DFT results

* Hf2TiVO8 (Pm): PBEsol (remark: doubtful: it includes the strain energy of another functional's geometry) enthalpy of formation -3.06 eV per atom
* MnFe3B4 (Pm), biaxially strained by +2% in the (001) plane: r2SCAN calculated band gap E_g 0.00 eV
* α-Ga: PBEsol calculated band gap E_g 0.00 eV [experiment: band gap = 0 eV (a metal, no gap)]
* Na2SO (P31m), -1% biaxial strain in the (0001) plane: PBE calculated band gap E_g 1.04 eV
* ordered Hf0.25Zr0.5Ti0.25O2 (P2), sheared by +0.75% between the [010] and [001] axes: PBEsol elastic strain energy 0.103 meV/atom, shear stress 0.331 GPa
* MnCoAgSn (F-43m), -1.6% uniaxial strain along [111]: WC DOS within ~0.2 eV of E_F 0.793 states/eV per atom, Fermi velocity averaged over the Fermi surface 3.716 10⁵ m/s, spin polarization near the Fermi level -37.02 %, largest on-site spin moment 3.385 Bohr magnetons
* SnSrTi2O6 (P4mm): PBE volume per atom 13.4 A^3/atom
* alpha-cristobalite SiO2 (P4_12_12): LAK (remark: doubtful: it includes the strain energy of another functional's geometry) ΔE relative to P213 -4.60 meV/atom
* Cd3SSe2 (P-3m1): PBEsol volume per atom 21.5 A^3/atom
* RbNa5S6 (Amm2), -1.5% biaxial strain in the (010) plane: HSE06 calculated lowest direct band-gap energy E_dir 2.892 eV
* Li4MgGeO4 (C2/m): LAK calculated band gap E_g 0.97 eV
* ordered Si0.5Ge0.125Sn0.375 (Cm), biaxially strained by -4.5% in the (001) plane: SCAN DOS within ~0.2 eV of E_F 0.168 states/eV per atom
* ordered W0.25Mo0.75Te2 (Pmm2): HSE06@PBE calculated lowest direct band-gap energy E_dir 1.242 eV
* Hg4SSeTe2 (P-42m): PBEsol volume per atom 30.8 A^3/atom
* vacancy-ordered double perovskite Cs2SnCl6, biaxially strained by +1.2% in the (001) plane: vdW-DF-cx elastic strain energy 0.570 meV/atom, mean in-plane normal stress in the tension-positive convention 0.227 GPa
* ordered Zn0.5Hg0.5La2Se4 (I-4): PET-MAD-S 1.6 (machine-learned potential) (remark: without LO-TO splitting) highest phonon wavenumber at q = 0 (without LO–TO splitting) 202 cm^-1